First-principles data

Formula & Symmetry & System & experiment & Functional & V/N [Å3/atom] \\
\hline
SnGe3S2Se2 & Pm & -1.6% biaxial strain parallel to (001) & - & rev-vdW-DF2 & 22.8 \\
ordered Ta0.4Nb0.6C & R-3m & - & - & GGA-PBE & 11.2 \\
Zr4CN3 & Pmmm & - & - & MACE-MPA-0 (machine-learned potential) & 12.4 \\
TaTiN2 & Imm2 & Imm2-ordered, unlike-pair fraction 75% & - & MACE-MPA-0 (machine-learned potential) & 10.3 \\
rock salt ScN & Fm-3m & +1.2% biaxial strain parallel to (001) & unstrained ScN (Fm-3m): volume = 11.39 Å³/atom (diffraction) & WC & 11.4 \\
In4Se3S & R3m & -2.4% biaxial strain in the (0001) plane & - & PBE+D3(BJ) & 27.7 \\
ordered Ga0.5Al1.5O3 & R-3 & - & - & MACE-MPA-0+D3(BJ) (machine-learned potential) & 9.3 \\
Co2WMoO8 & P2 & under uniaxial strain of -3.6% in the [100] direction & - & PET-OMat-S (machine-learned potential) & 11.1 \\
TiHfO4 & Cmmm & - & - & WC & 11.4 \\
In2GaAlSe6 & P-6m2 & - & - & SevenNet-0 (machine-learned potential) & 25.4 \\
Mg6ZnO7 & R-3m & under uniaxial strain of +1.6% in the [0001] direction & - & PET-OMAD-S+D3(BJ) (machine-learned potential) & 9.3 \\
ordered Ga0.5Al0.5Sb & C2/m & +1% biaxial strain parallel to (001) & - & GGA-PBE & 24.0 \\